DFT results

Ba2PtIn3 (space group Cm); the bands' velocities (r2SCAN, with PBEsol's spin-orbit correction); r²SCAN intraband plasma frequency with spin-orbit coupling correction, if any 2.49 eV
orthorhombic Cu2GeS4Zn; HSE; computed band gap 1.80 eV [experiment: band gap = 2.1 eV (orthorhombic)]
FeGa3 (space group P42/mnm); r²SCAN; bulk modulus 118 GPa
zinc-blende MgTe; r²SCAN; atomic volume 33.8 Å³/atom [experiment: MgTe (P63mc): volume = 32.42 Å³/atom (diffraction)]
CGeTiV (space group P-3m1); r²SCAN; bulk modulus 183 GPa
alpha-SnS (space group Pnma); HSE; computed band gap 1.19 eV [experiment: band gap = 1.08 eV (orthorhombic)]
ZrCuSiAs-type AsLaOZn; HSE; computed direct band gap 1.32 eV [experiment: band gap = 1.5 eV (tetragonal ZrCuSiAs-type, quoted from earlier work)]
CF5MnO3Sr2 (space group P21/c); Boltzmann equation in r2SCAN+U (remark: without scattering by spins); lattice thermal conductivity anisotropy κ_max/κ_min at 300 K (r2SCAN+U) 1.21; lattice thermal conductivity along the least conductive direction at 300 K (r2SCAN+U) 1.00 W m⁻¹ K⁻¹; r2SCAN+U BTE lattice thermal conductivity κ_lat at 300 K, averaged over x, y and z 1.08 W m⁻¹ K⁻¹
chalcopyrite BeSnAs2 (space group I-42d); HSE; largest principal value of the lattice thermal conductivity tensor at 300 K (HSE06, phonon BTE) 28.23 W m⁻¹ K⁻¹
AlNTi2 (space group P63/mmc); r2SCAN, for the best-conducting or the mean polarisation (remark: above a zero of ε1 at 0.78 eV that is too damped to count); energy of the lowest-lying plasmon mode for the most conducting or the mean polarization 15.34 eV
N6YZr4 (space group Cmcm); r²SCAN; energy width ΔE of the transparent range above the lowest plasmon resonance 0.10 eV; hyperbolic bandwidth 0.40 eV; chroma C* 13; L* 52; CIE a* -2; color coordinate b* -12
CrI3 (space group P63/mcm); r2SCAN+U+rVV10; magnetic moment per atom 0.00 μB/atom [experiment: CrI3 (phase not stated): saturation moment per atom = 0.775 μB (approximate)]
Hf3Ni3Sb4 (space group I-43d); r2SCAN+rVV10; crystal density 10.87 g/cm^3; decomposition energy ΔE_d (compound minus competing phases) 25 meV atom⁻¹; cohesion energy 5.23 eV/atom
Hf2ZrO (space group Cc); r2SCAN, with independent particles; k (film, λ = 193 nm) 1.82; film n at 193 nm 1.63; thickness needed to block 193 nm light to OD 3 59 nm
Sr2GaTaO6 (space group I4/m); HSE; computed direct band gap 5.69 eV
GaInS3 (space group Cmc21); r2SCAN+rVV10; maximum directional lattice thermal conductivity at 300 K from the Boltzmann transport equation with r2SCAN 8.21 W m⁻¹ K⁻¹
HfZrN2 (space group P4/mmm); Ziman's formula (on r2SCAN's electron-phonon coupling, with PBEsol's spin-orbit correction); r2SCAN phonon-limited temperature coefficient of resistivity α at 300 K with any correction for spin-orbit coupling 0.411 % per K
BBeMo2(102) (space group Amm2); r²SCAN; surface energy per unit area 3.49 J m⁻²
Mg3Au2 (space group I4/mmm); r²SCAN; magnetic moment per atom 0.00 μB/atom
C2LaRu2 (space group Fddd); r²SCAN; ρ(300 K) for 8 nm × 8 nm wire (r2SCAN, SOC-corrected where applicable) 62.8 μΩ·cm; τ_Drude (300 K, r2SCAN, SOC-corrected where applicable) 5.1 fs; Ziman resistivity ρ_e-ph at T = 77 K (r²SCAN plus SOC correction, if any) 11.85 μΩ·cm; r²SCAN intraband plasma frequency with spin-orbit coupling correction, if any 3.51 eV; r2SCAN phonon-limited temperature coefficient of resistivity α at 300 K with any correction for spin-orbit coupling 0.386 % per K; ratio of worst-direction to best-direction resistivity in r2SCAN, after any SOC correction 2.81
C2NbZr (space group R-3m); r²SCAN; enthalpy of formation -0.84 eV/atom
CHf6 (space group R-3); GGA-PBEsol; ρ(300 K) 81.5 μΩ·cm
SrBiO2Cl (space group Cmcm); r2SCAN+rVV10 (remark: with a line 83% as strong at 183 cm⁻¹); wavenumber of the most intense Raman band in the region above 50 cm⁻¹ 555 cm^-1
Ba2KO(011) (space group Cmme); r2SCAN+rVV10 (remark: perhaps lowered by a distortion); surface energy per unit area 0.22 J m⁻²